Mg4Ir7As6 (Im-3m): calculated and measured properties

Volume: calculated: DFT-PBE 16.1 Å³/atom; DFT-r2SCAN 15.72 Å³/atom | lab: 15.53 Å³/atom (diffraction)